{"compound": "Fe2BiTiO6", "space_group": "R3", "method": "PBE", "atomic volume [Å³ per atom]": 11.8}
{"compound": "Al2SSe2", "space_group": "P3m1", "system": "3 GPa", "method": "PBE+D3(BJ)", "a-axis lattice constant [Å]": 3.551, "crystallographic density D_x [g/cm3]": 4.250, "average nearest-neighbor distance [Å]": 2.429, "mean first-shell distance ⟨R⟩ for the Al site [Å]": 2.472}
{"compound": "rock-salt SrO", "lab value": "volume 14.99 Å³/atom (diffraction)", "method": "LDA", "atomic volume [Å³ per atom]": 16.4}
{"compound": "GeBi2SeTe3", "space_group": "Imm2", "method": "SCAN", "calculated band-gap energy [eV]": 0.00}
{"compound": "NbTaLuLaO8", "space_group": "P2", "system": "under biaxial strain of -1% in the (010) plane", "method": "r2SCAN", "a-axis lattice constant [Å]": 5.127, "cell parameter along the b axis [Å]": 5.641, "cell parameter along the c axis [Å]": 5.318, "crystallographic density D_x [g/cm3]": 7.772, "average nearest-neighbor distance [Å]": 1.978, "shortest center-to-vertex distance in the Nb coordination polyhedron [Å]": 1.860}
{"compound": "Cd2SSe", "space_group": "P-6m2", "system": "+2.4% biaxial strain in the (0001) plane", "method": "SevenNet-0 (machine-learned potential)", "remark": "without LO-TO splitting", "highest-frequency Γ mode without LO–TO splitting [cm⁻¹]": 204}
{"compound": "TaNb2C3", "space_group": "Immm", "method": "optB88-vdW", "electronic density of states near the Fermi level (within about 0.2 eV) [states/eV per atom]": 0.337}
{"compound": "Hf8C3N3", "space_group": "C2/m", "system": "C2/m order with 33% unlike pairs", "method": "BLYP", "electronic density of states near the Fermi level (within about 0.4 eV) [states/eV per atom]": 0.458}
{"compound": "wurtzite GaP", "lab value": "GaP (F-43m): volume 20.24 Å³/atom (diffraction)", "method": "PBE", "atomic volume [Å³ per atom]": 20.8}
{"compound": "ordered KTa0.5Nb0.5O3", "space_group": "Pm", "system": "+4.5% [001] uniaxial strain", "method": "PBEsol", "atomic volume [Å³ per atom]": 13.0}
{"compound": "TaLuO4", "space_group": "Pc", "lab value": "TaLuO4 (M'-type fergusonite, P2/a, P2/c): electronic permittivity 4.18 (ceramic, 300 K, infrared reflectivity fit)", "method": "PBEsol", "lowest optical phonon frequency at Γ (imaginary shown as negative) [cm⁻¹]": 94.44, "mean high-frequency relative permittivity": 4.912, "mean long-wavelength refractive index": 2.216}
{"compound": "ReO3-type AlF3", "system": "under biaxial strain of -2% in the (001) plane", "lab value": "unstrained AlF3 (R-3c): volume 10.90 Å³/atom (diffraction)", "method": "LDA", "atomic volume [Å³ per atom]": 11.0}
{"compound": "Sn2GeSiO8", "space_group": "I-4", "method": "HSE06@PBE", "calculated minimum vertical band gap [eV]": 3.401}
{"compound": "KSrZrNbO6", "space_group": "F-43m", "method": "LDA", "ΔE_f [eV/atom]": -3.26}
{"compound": "HfSi4C5", "space_group": "Cm", "method": "PBE", "calculated minimum vertical band gap [eV]": 1.486}
{"compound": "AlNb4C3 MAX phase", "system": "+0.75% [1-100] uniaxial strain", "lab value": "unstrained AlNb4C3 (P63/mmc): a = 3.13, c = 24.121 Å (powder, X-ray diffraction), density 6.98 g/cm³", "method": "PBEsol", "a-axis lattice constant [Å]": 3.136, "cell parameter along the c axis [Å]": 24.07, "crystallographic density D_x [g/cm3]": 7.072, "average nearest-neighbor distance [Å]": 2.267, "shortest center-to-vertex distance in the C coordination polyhedron [Å]": 2.149, "d_max from C to its first coordination shell [Å]": 2.245}
{"compound": "MoReO6", "space_group": "P4mm", "method": "PBEsol", "atomic volume [Å³ per atom]": 13.5}
{"compound": "NbGaO4", "space_group": "Cmmm", "system": "(001) biaxial strain, ε_∥ = +1.5%, ε_⊥ = 0", "method": "PBE", "strain energy E_s [meV/atom]": 5.330, "direction-averaged in-plane stress σ_ip (positive for tension) [GPa]": 5.302}
{"compound": "rock-salt ScN", "lab value": "band gap 0.9 eV", "method": "revPBE", "calculated band-gap energy [eV]": 0.00}
{"compound": "AlBN2", "space_group": "P-3m1", "method": "r2SCAN+rVV10", "a-axis lattice constant [Å]": 2.579, "crystallographic density D_x [g/cm3]": 2.518, "average nearest-neighbor distance [Å]": 1.788}
{"compound": "ZrSiCSn", "space_group": "Pmm2", "method": "PBEsol", "electronic density of states near the Fermi level (within about 0.2 eV) [states/eV per atom]": 0.656, "average band velocity magnitude at E_F [10⁵ m/s]": 3.467}
{"compound": "SnO2", "space_group": "I4/m", "system": "+0.8% uniaxial strain along [001]", "lab value": "unstrained SnO2 (P42/mnm): volume 11.91 Å³/atom (diffraction)", "method": "PBE", "atomic volume [Å³ per atom]": 15.8}
{"compound": "cubic BaCl2", "system": "ε = +1.5% along [001], all other strain components zero", "method": "LDA", "harmonic mean of the directional hole effective masses [m₀]": 1.051, "strain energy E_s [meV/atom]": 1.104, "uniaxial stress σ (positive in tension) [GPa]": 0.893}
{"compound": "W3P", "space_group": "I-42m", "method": "r2SCAN", "electronic density of states near the Fermi level (within about 0.4 eV) [states/eV per atom]": 0.571}